{"formula": "boron nitride", "sg": "No. 187", "case": "2D slab, 3 monolayers", "xc": "DFT-LDA", "theoretical energy gap [eV]": 4.30, "expt.": "BN (P-6m2): optical gap = 5.83 eV (film, 1 layer, UV-vis absorption)"}
{"formula": "Na4Pd3AuPb4", "sg": "No. 21", "case": "neutral vacant Na site, 24 atoms per supercell, pure elements as reference", "xc": "r2SCAN meta-GGA", "remark": "doubtful: it includes the strain energy of another functional's geometry", "ΔEf [eV]": 0.65}
{"formula": "GeSSe", "sg": "No. 156", "xc": "PBE+D3(BJ)", "unit-cell edge length a [angstrom]": 3.502, "c lattice constant [angstrom]": 11.72}
{"formula": "alpha-bismuth ferrite", "case": "neutral vacant Bi site, 30 atoms per supercell, pure elements as reference", "xc": "r2SCAN meta-GGA", "remark": "doubtful: it includes the strain energy of another functional's geometry", "ΔEf [eV]": 5.67}
{"formula": "high-temperature clinoenstatite (magnesium metasilicate)", "sg": "No. 15", "case": "(001) face, 9.9 Å thick", "xc": "DFT (PBEsol)", "ionisation energy [eV]": 6.19}
{"formula": "NbSSe", "sg": "No. 164", "case": "2D slab, 4 monolayers", "xc": "PBE+D3(BJ)", "mean NN distance [angstrom]": 2.506, "height difference Δz between the highest and lowest atoms [angstrom]": 21.48, "average layer spacing d_avg [angstrom]": 6.054}
{"formula": "Co4HfZrSi4 (010)", "sg": "No. 12", "case": "3.7 Å thick", "xc": "DFT (PBEsol)", "density of electronic states g(E) within roughly 0.2 eV on either side of the Fermi level [states/eV per atom]": 0.927}
{"formula": "In2Ga3BAl2P8", "sg": "No. 6", "xc": "SCAN", "remark": "doubtful: it includes the strain energy of another functional's geometry", "mixing energy relative to InGa2AlP4 and InB2AlP4 in the Amm2 structure [meV atom⁻¹]": 21.93}